Simulation summary

Formula & Symmetry & experiment & Theory & Orientationally averaged static dielectric constant ε(0) & Average polar phonon energy [meV] & Mean energy of the phonon modes ⟨E_ph⟩ [meV] \\
\hline
cubic AlGa₃P₄ & #215 & - & r2SCAN & 10.9 & 51 & 33 \\
CuAu-ordered GaAlAs2 & P-4m2 & - & r2SCAN & 11.7 & 40 & 26 \\
orthorhombic Zn₃MgO₄ & #31 & - & r2SCAN & 7.7 & 74 & 43 \\
cubic AlIn₃As₄ & #215 & - & r2SCAN & 13.6 & 30 & 21 \\
monoclinic BaSiP₂O₈ & #12 & - & r2SCAN & 8.0 & 62 & 65 \\
AgInS2 & R-3m & - & r2SCAN & 25.3 & 28 & 18 \\
cubic Ga₇InAs₈ & #216 & - & r2SCAN & 14.1 & 34 & 22 \\
CuGaSiSe4 & I-4 & - & r2SCAN & 9.7 & 32 & 22 \\
cubic PdFr₂Cl₆ & #225 & - & r2SCAN & 5.0 & 13 & 19 \\
tetragonal CdCuAgSiTe₄ & #82 & - & r2SCAN & 12.4 & 19 & 17 \\
monoclinic GaScO₃ & #15 & - & r2SCAN & 12.3 & 78 & 48 \\
double perovskite Ba2YSbO6 & Fm-3m & static permittivity = 25 (cubic) & r2SCAN & 21.6 & 55 & 37 \\
ZnAlPS & R3m & - & r2SCAN & 9.2 & 47 & 32 \\
MgAl2O4 spinel & Fd-3m & static permittivity = 8.2 (spinel, ceramic, at 1 kHz) & r2SCAN & 7.8 & 101 & 59 \\
cubic Al₃InAs₄ & #215 & - & r2SCAN & 11.2 & 40 & 27 \\
triclinic AlGa₃O₆ & #2 & - & r2SCAN & 10.2 & 78 & 52 \\
GaAl7N8 & Cm & - & r2SCAN & 8.3 & 110 & 64 \\
scheelite-type yttrium vanadate & - & YVO4 (I41/amd): static permittivity = 9.9 (polycrystal, microwave dielectric measurement) & r2SCAN & 15.2 & 67 & 49 \\
YScO3 & Pnma & YScO3 (amorphous): static permittivity = 17 (film) & r2SCAN & 25.4 & 71 & 42 \\
rhombohedral TaLi₇O₆ & #146 & - & r2SCAN & 11.7 & 83 & 52 \\